Simulation summary

hexagonal AgK₅S₃ (P6̄2m), +1.5% isotropic strain within the (0001) plane; MACE-MPA-0 (machine-learned potential); V/N 34.1 A^3/atom
cubic LaAlO3 (Pm-3m), +1% biaxial strain in the (111) plane; GW (G₀W₀@PBEsol); calculated Eg^dir 4.928 eV; vs observed: unstrained LaAlO3 (R-3c): band gap 5.6 eV (single crystal, optical measurement)
Au4N3Br3 (C2); optB88-vdW (remark: doubtful); density of states within about 0.2 eV of the Fermi energy 0.207 states/eV per atom
CoAg (R-3m); r2SCAN; density of states within about 0.2 eV of the Fermi energy 0.537 states/eV per atom; mean Fermi velocity ⟨vF⟩ 5.383 10⁵ m/s; spin polarisation in the vicinity of the Fermi level -52.03 %; highest spin moment of any atom 2.029 μ_B
K2TaPO6 (Fm-3m); PET-OMAD-S (machine-learned potential); lowest ω_opt(Γ) (< 0 if imaginary) 200.2 cm-1
spinel cadmium aluminum selenide, fixed CdCr₂Se₄ cell; LDA; average electron effective mass 0.08 mₑ
Na2GeO3 (Cmc21), at 15 GPa; PBEsol; average electron effective mass 0.42 mₑ
monoclinic Al₁₀Ni₃PtRh (Pm); r2SCAN; V/N 15.8 A^3/atom
rhombohedral SnSiGe₂ (R3̄m), +2.25% isotropic strain within the (0001) plane; MACE-MPA-0 (machine-learned potential); E(ε) − E(0) 8.163 meV atom⁻¹; average in-plane stress (tensile positive) 2.242 GPa
In3GaTe2Se2, sheet, +1% uniaxial strain in its plane, at right angles to a shortest lattice vector; LDA (remark: doubtful); ionization potential (IP) 5.75 eV
monoclinic V₂MnCrO₇ (C2); PW91 (remark: doubtful: it includes the strain energy of another functional's geometry); enthalpy of formation -2.11 eV/atom
InGaSSe (P-6m2); LDA; V/N 24.2 A^3/atom
Sr2MnMoO6 (Fm-3m), at 2 GPa; PBEsol; magnetic moment per atom 0.12 Bohr magnetons per atom
orthorhombic tungsten trioxide (Cmcm), uniaxial strain ∥ [001]: +3.6%; PBE; E(ε) − E(0) 20.30 meV atom⁻¹; tension-positive uniaxial stress 13.11 GPa
orthorhombic GeSnO₄ (Cmmm); PBE (remark: doubtful); static dielectric constant 14.6
Nb2AsP (P-6m2); PBEsol; product of resistivity and electron mean free path, averaged over directions 47.58 10⁻¹⁶ Ω m²; ρλ figure of merit for basal-plane transport 62.53 10⁻¹⁶ Ω m²; product of resistivity and electron mean free path along the c direction 32.18 10⁻¹⁶ Ω m²; ν_VRH 0.244; longitudinal wave speed cL in a polycrystal 6.776 km s⁻¹; transverse sound velocity vt of the polycrystalline aggregate 3.940 km s⁻¹